Computed values

- InScO3 (P63/mmc), on the lattice of InGaO3: PBEsol lowest optical phonon at the zone centre (negative if imaginary) 68.05 cm⁻¹
- AlCuFeZn (P4mm, tetragonal), at 8 GPa: PW91 magnetic moment 0.48 μB per atom
- Fe8Co5Ni3 (P2/m): PBE lattice constant a 6.128 Å, lattice constant b 3.069 Å, lattice constant c 9.849 Å, density 8.293 g/cm³, mean distance to the nearest neighbour 2.457 Å, β of the conventional cell 97.33 °
- S2SeTeZn4 (P3m1, trigonal), P3m1 order with 10% unlike pairs: PBEsol density 5.012 g/cm³, mean distance to the nearest neighbour 2.391 Å, lattice constant a 3.957 Å, lattice constant c 26.00 Å
- half-Heusler TaFeSb (F-43m), +1% biaxial strain in the (001) plane: WC hole mass (harmonic mean over directions) 0.980 m_e, energy relative to the unstrained cell 3.843 meV/atom, mean in-plane stress, positive in tension 3.754 GPa
- CuLaOSe (P4/nmm, tetragonal), +2% biaxial strain in the (110) plane: HSE06 calculated smallest direct gap 2.592 eV; vs measured: unstrained CuLaOSe (ZrCuSiAs type, P4/nmm): band gap = 2.8 eV
- CGe5Pb2Si4 (P3m1, trigonal): LDA volume 20.5 Å³ per atom
- L21 AlRu2Ti: PBE elastic constant C44 95.01 GPa, Poisson's ratio (Hill average) 0.307, longitudinal speed of sound in a polycrystal 6.405 km/s, transverse speed of sound in a polycrystal 3.379 km/s, elastic Debye temperature 465.4 K
- Li7NbO6 (R3, rhombohedral): PBEsol electron effective mass 2.46 electron masses
- Cd2SSe (P3m1): PET-OMat-S (machine-learned potential) volume 28.0 Å³ per atom
- Cu2GaO4Sc (Imm2, orthorhombic), on the lattice of Cu2InGaO4: r2SCAN calculated smallest direct gap 1.680 eV
- Ba2CaMoO6 (I4/m, tetragonal): vdW-DF-C09 shear modulus (Hill average) 30.78 GPa, Young's modulus (Hill average) 85.24 GPa, elastic constant C11 205.1 GPa, elastic constant C12 84.36 GPa, elastic constant C13 74.19 GPa
- BiCl3, 2D form: PBE0@PBE ionization energy 8.72 eV
- CoNi2Pd3 (Amm2, orthorhombic), +3% biaxial strain in the (001) plane: EAM (force field) volume 13.6 Å³ per atom
- Se (Pbam): LDA (remark: doubtful: it includes the strain energy of another functional's geometry) energy relative to the P3121 structure 79.30 meV/atom
- CrNiSe2 (P-3m1, trigonal): r2SCAN density of states within about 0.2 eV of the Fermi level 0.357 states/eV per atom, mean Fermi velocity 3.301 10⁵ m/s, spin polarisation near the Fermi level 99.83 %, largest spin moment on one atom 3.213 μB
- Mo3CrCN3 (Pm), at 6 GPa: PBE density of states within about 0.2 eV of the Fermi level 0.542 states/eV per atom
- D019 Ti3Ga (P63/mmc): PBE volume 16.4 Å³ per atom; vs measured: volume = 16.54 Å³/atom (diffraction)
- CoO4Ru2 (Fd-3m, cubic): PET-OMat-S (machine-learned potential) longitudinal speed of sound in a polycrystal 5.175 km/s, transverse speed of sound in a polycrystal 1.253 km/s, elastic Debye temperature 190.1 K
- face-centered cubic Pd: r2SCAN bulk modulus 186 GPa; vs measured: bulk modulus = 180.8 GPa (298 K, isothermal)
- ordered Ga0.5Al0.5As (P3m1, trigonal): LDA lowest optical phonon at the zone centre (negative if imaginary) 63.77 cm⁻¹
- antifluorite Br6K2Os, -2% uniaxial strain along [001]: PBEsol volume 29.4 Å³ per atom; vs measured: unstrained Br6K2Os (Fm-3m): volume = 30.35 Å³/atom (diffraction)
- GeO8Si2Sn (C2, monoclinic): r2SCAN hole mass (harmonic mean over directions) 3.403 m_e
- ordered InP0.5As0.5 (P-4m2, tetragonal): r2SCAN lowest optical phonon at the zone centre (negative if imaginary) 65.54 cm⁻¹